Calculated properties

Cr2O3 [R-3c]; revPBE; E_form: -1.85 eV atom⁻¹ [experiment: formation enthalpy = -1139.7 kJ/mol (298 K)]
pyrochlore Y2Ti2O7 [Fd-3m], based on the r2SCAN crystal structure; r2SCANh; calculated minimum direct band gap: 4.19 eV
MgCu2-type HfMo2; revTPSS; atomic volume: 17.6 Å³/atom [experiment: volume = 18.13 Å³/atom (diffraction)]
tin fluoride SnF4 [I4/mmm]; rev-vdW-DF2; E_form: -2.45 eV atom⁻¹ [experiment: formation enthalpy = -1188 kJ/mol, or -2.463 eV/atom (298.15 K)]
rock-salt GdN; vdW-DF-cx; a: 4.939 Å [experiment: a = 4.98 Å (rocksalt)]
CoPS3 [C2/m]; MS2; E_form: -0.36 eV atom⁻¹
Cr2SiO4 [Fddd]; vdW-DF3-opt2 (remark: in its own antiferromagnetic order); total magnetic moment per atom: 0.00 Bohr magnetons per atom
yttrium iron oxide Y3Fe5O12 [Ia-3d]; PBE; E_form: -2.17 eV atom⁻¹ [experiment: formation enthalpy = -4980 kJ/mol (cubic garnet, powder, 298 K, oxide melt drop solution calorimetry)]
Sc2Co intermetallic [I4/mcm]; BLYP; atomic volume: 19.1 Å³/atom [experiment: volume = 19.04 Å³/atom (diffraction)]
indium bromide InBr [Cmcm]; PBE+D3; high-frequency relative permittivity: 7.86 [experiment: electronic permittivity = 6.5]
Li2In2GeSe6 [Cc]; B3LYP; calculated band gap: 2.49 eV [experiment: band gap = 2.3 eV]
monazite-type EuPO4; PBE+D3; atomic volume: 12.1 Å³/atom [experiment: volume = 11.73 Å³/atom (diffraction)]
spinel CdFe2O4; PBE+D3; atomic volume: 11.9 Å³/atom
fluorite-type CoSi2 [Fm-3m]; r2SCAN0; a: 5.268 Å [experiment: a = 5.365 Å (fluorite, 298 K)]
sulvanite Cu3NbSe4; revTPSS; a: 5.612 Å [experiment: a = 5.638 Å (X-ray diffraction)]
monoclinic PbCrO4; r2SCAN+D3 (remark: D3 may have made this false); B_0: 53 GPa [experiment: bulk modulus = 57 GPa (powder, 295 K, X-ray diffraction in a diamond cell)]
calcium magnesium silicide CaMgSi [Pnma]; LDA; E_form: -0.50 eV atom⁻¹
Ni3P [I-4]; B3LYP; E_form: -0.35 eV atom⁻¹ [experiment: formation enthalpy = -192 kJ/mol (give or take 0.021, interpolated from the trend with composition, by direct drop calorimetry)]
rhombohedral B4C; PBE; E_form: -0.03 eV atom⁻¹ [experiment: formation enthalpy = -71 kJ/mol (298 K)]
D022 TaPd3; B3LYP; E_form: -0.54 eV atom⁻¹ [experiment: formation enthalpy = -144.4 kJ/mol (direct synthesis calorimetry at 1473 K)]
lutetium nickel silicide LuNiSi3 [Cmmm]; HSE06; Debye temperature: 493 K
niobium iodide NbI5 [P-1]; r2SCAN+rVV10; atomic volume: 38.5 Å³/atom [experiment: volume = 37.95 Å³/atom (diffraction)]
fcc Ir [Fm-3m]; r2SCAN+D3; total magnetic moment per atom: 0.00 Bohr magnetons per atom
YGa intermetallic [Cmcm]; HSEsol; a: 4.306 Å; lattice constant b: 10.764 Å; c-axis lattice parameter: 4.043 Å [experiment: a = 4.302, b = 10.86, c = 4.073 Å (diffraction, on the paper's own axes)]
rock-salt SrS [Fm-3m]; r2SCAN; a: 6.042 Å [experiment: a = 6.02 Å (298 K)]
C11b MoSi2; r2SCAN+D3; C33: 563 GPa; C44: 222 GPa; C66: 215 GPa [experiment: C33 = 514 GPa (C11b, single crystal, 0 K values), C44 = 204.2 GPa, C66 = 193.6 GPa]
inverse Heusler Fe2CoSi; PET-OMATPES (a learned potential that was trained on r2SCAN), at its own relaxed structure and not DFT's; E_form: -0.33 eV atom⁻¹
γ-Ge3N4 [Fd-3m]; BLYP; E_form: 0.33 eV atom⁻¹ [experiment: Ge3N4 (phase not stated): formation enthalpy = -15.7 kcal/mol (298 K)]
Ba3Ho2P4S16 [Pbcn], on the r2SCAN structure; B3LYP (remark: 4f levels left out); calculated minimum direct band gap: 3.82 eV
rock-salt SrO [Fm-3m], based on the r2SCAN crystal structure; r2SCAN with independent particles and G0W0's gap, at long wavelengths; refractive index n: 1.78; linear birefringence: 0.000 [experiment: refractive index = 1.87 (at 589.3 nm, 293 K)]
half-Heusler TiCoSb [F-43m]; rVV10; C33: 248 GPa; C44: 65.7 GPa; C66: 65.7 GPa
SrMg3SiN4 [I41/a]; optB86b-vdW; calculated minimum direct band gap: 2.91 eV